C15 ScAl2: theory against experiment

Formation energy: calculated: vdW-DF3-opt2 -0.496 eV/atom; revPBE -0.478 eV/atom; HSE -0.523 eV/atom; MACE-MPA-0 (machine-learned potential) -0.489 eV/atom; optB86b-vdW -0.499 eV/atom; revPBE+D3 -0.51 eV/atom; r²SCAN -0.531 eV/atom; the RPA on formation and cohesion (on PBEsol's orbitals) -0.5 eV/atom; GGA-PBE -0.487 eV/atom; HSE06+D3 -0.548 eV/atom; PBE0 -0.528 eV/atom; LDA -0.51 eV/atom; GGA-PBEsol -0.493 eV/atom; B3LYP -0.542 eV/atom | lab: -141.6 kJ/mol, or -0.4892 eV/atom (formation enthalpy, reaction calorimetry)
Lattice constant a: calculated: LDA 7.452 Å; LAK 7.571 Å; r²SCAN 7.556 Å; MS2 7.552 Å; GGA-PBEsol 7.527 Å; HSE 7.565 Å; PBE+D3 7.488 Å; rev-vdW-DF2 7.554 Å; optB86b-vdW 7.553 Å; r2SCAN+D4 7.533 Å; PBE0 7.556 Å; revPBE+D3 7.447 Å; rVV10 7.563 Å; vdW-DF2 7.628 Å | lab: 7.58 Å (powder XRD); 7.579 Å (MgCu2 type)
Band gap: calculated: GGA-PBE 0.00 eV; LAK 0.00 eV; revTPSS 0.00 eV; GGA-PBEsol 0.00 eV; r2SCAN+rVV10 0.00 eV; LDA 0.00 eV; rSCAN 0.00 eV; r²SCAN 0.00 eV; AM05 0.00 eV; PBE+rVV10L 0.00 eV; RPBE 0.00 eV; PBEsol+SOC 0.00 eV; HSE 0.00 eV; WC 0.00 eV | lab: 0 eV (C15 (Cu2Mg type), a metal, no gap)
Density: calculated: r²SCAN 3.05 g/cm³; GGA-PBEsol 3.08 g/cm³; r2SCAN+rVV10 3.06 g/cm³; GGA-PBE 3.009 g/cm³ | lab: 3.017 g/cm³ (X-ray density)
Melting point: calculated: PET-MAD, by thermodynamic integration, by a universal potential 1762 K; GGA-PBEsol 1639 K | lab: 1693 K
Superconducting temperature: calculated: r²SCAN 0 K | lab: 1.02 K (C15 (Cu2Mg type))